DFT results

According to DFT-r2SCAN, monoclinic PaCl5 (protactinium chloride) (#12) (spin polarization neglected) has a calculated energy band gap of 2.79 eV. According to DFT-r2SCAN, Tl2Te2Se (Pnma) has a calculated energy band gap of 0.38 eV. According to DFT-HSE06, orthorhombic Si2SBr2 (#63) has a calculated energy band gap of 1.48 eV. At the HSE06+D3 level, orthorhombic BaCuScTe3 (barium copper scandium telluride) (#63) shows a calculated energy band gap of 0.71 eV. According to DFT-r2SCAN, La2(O2)3 (Pm-3) has a calculated energy band gap of 2.55 eV. At the DFT-HSE06 level, CsMgF3 (Pm-3m) shows a calculated energy band gap of 9.09 eV. According to DFT-r2SCAN, Zr3ReIn2 (P4/mmm) has a calculated energy band gap of 0.00 eV. At the DD-r2SCANH with spin-orbit coupling level, hexagonal K3GeClF6 (#186) shows a calculated energy band gap of 8.05 eV. According to DFT-r2SCAN, monoclinic CsGaS3 (cesium gallium sulfide) (#9) has a calculated energy band gap of 2.85 eV. In the lab, CsGaS3 (P21/c) shows a band gap of 2.78 eV (powder, optical absorption edge). At the DFT-HSE06 level, rhombohedral PtSn3SiO4 (#160) shows a calculated energy band gap of 0.76 eV. At the DFT-r2SCAN level, cubic Rh2Te (rhodium telluride) (#225) shows a calculated energy band gap of 0.00 eV. In the lab, Rh2Te (phase not stated) shows a band gap of 0 eV (a metal, no gap). At the DFT-HSE06 level, rhombohedral ScInSe2 (scandium indium selenide) (#166) shows a calculated energy band gap of 0.48 eV. According to HSE06 with spin-orbit coupling, enargite Cu3AsS4 has a calculated energy band gap of 0.94 eV. In the lab, Cu3AsS4 (Pmn21) shows a band gap of 1.24 eV. According to r2SCAN+rVV10, trigonal K3Sn2O3Br (#164) has a calculated energy band gap of 2.65 eV. According to DFT-r2SCAN, cubic Pd3CuH4 (palladium copper hydride) (#221) has a calculated energy band gap of 0.00 eV. According to DFT-HSE06, Y2O2(SO4) (C2/c) has a calculated energy band gap of 7.00 eV.